Calculated properties

With PBEsol, we obtain for NiAl (space group R-3m) (on the lattice of PtAl) a total magnetic moment per atom of 0.00 μB/atom. Calculations on cesium iron oxide (Cs$_4$FeO$_3$) (space group P$\bar{1}$) with r²SCAN yield a total magnetic moment per atom of 0.50 μB/atom. With PBEsol, we obtain for manganese palladium nickel antimonide (Mn$_2$PdNiSb$_2$) (space group P$\bar{6}$2m) a total magnetic moment per atom of 1.19 μB/atom. Calculations on fct FePt with PBE yield a total magnetic moment per atom of 1.71 μB/atom. As measured, FePt (P4/mmm) has a net moment of 1.7 μB/atom. With PBE+U, we obtain for AsNi$_2$O$_5$ (space group I4$_1$/amd) a total magnetic moment per atom of 0.38 μB/atom. Calculations on BrGdO (space group P4/nmm) with HSE06 yield a total magnetic moment per atom of 2.33 μB/atom. Calculations on cobalt magnesium oxide (CoMg$_3$O$_4$) (space group Pm) with r²SCAN yield a total magnetic moment per atom of 0.00 μB/atom. With PBEsol, we obtain for cadmium manganese telluride (CdMnTe$_2$) (space group Cm) (+1.5% equibiaxial strain in (001), other strain components zero) a total magnetic moment per atom of 0.00 μB/atom. Calculations on Heusler Co$_2$SnTi (+1% [110] uniaxial strain) with PBEsol yield a total magnetic moment per atom of 0.50 μB/atom. When unstrained Co2SnTi (full Heusler, Fm-3m) is measured, the saturation moment per atom is 0.49 μB. With HSE06, we obtain for strontium zirconium vanadium oxide (Sr$_2$ZrVO$_6$) (space group P4/mmm) (+4.5% equibiaxial strain in (001), other strain components zero) a total magnetic moment per atom of 0.10 μB/atom. With PBEsol, we obtain for hcp Co (+0.8% isotropic strain within the (0001) plane) a total magnetic moment per atom of 1.59 μB/atom. As measured, unstrained Co (P63/mmc) has a saturation moment per atom of 1.72 μB (extrapolated to 0 K). Calculations on L12 MnNi$_3$ (space group Pm$\bar{3}$m) with WC yield a total magnetic moment per atom of 1.16 μB/atom. Measurements on MnNi3 (Pm-3m) find a saturation moment per atom of 1.1 μB (Cu3Au type, 0 K, ordered).